Calculated properties

Formula, Space group, Case, Theory, Remark, Result, measured
Ga2Al2SbAs3, No. 160, +3% biaxial strain in the (11-20) plane, PET-OMat-S (machine-learned potential), -, V/N 26.4 Å^3/atom, -
NiCu4, No. 12, -1.5% biaxial strain in the (001) plane, WC, -, V/N 10.9 Å^3/atom, -
FeSi-type OsSi, P213, -, GGA-PBEsol, -, wavenumber of the lowest-lying optical phonon at the Brillouin zone centre (negative if imaginary) 119.0 cm-1, -
SnTeSeO8, P3m1, on the lattice of SnMoTeO8, GGA-PBE, doubtful, harmonic mean of the directional hole effective masses 5.159 m₀, -
hexagonal WO3, No. 191, -, GGA-PBE, -, V/N 15.3 Å^3/atom, volume 14.99 Å³/atom (diffraction)
chalcopyrite ZnGeAs2, I-42d, -, DFT-LDA, -, wavenumber of the lowest-lying optical phonon at the Brillouin zone centre (negative if imaginary) 68.15 cm-1, -
MoSiC2, No. 156, -, PET-MAD-S 1.6 (machine-learned potential), -, formation enthalpy 0.14 eV/atom, -
CoPd2Si6, No. 71, at 2.5 GPa, r²SCAN, -, length of lattice vector a 3.842 Å; b-axis length 5.768 Å; lattice parameter c 11.67 Å; volumetric mass density 5.652 g/cm3; mean NN distance 2.332 Å; average Pd-site bond length (8 nearest neighbors) 2.471 Å, -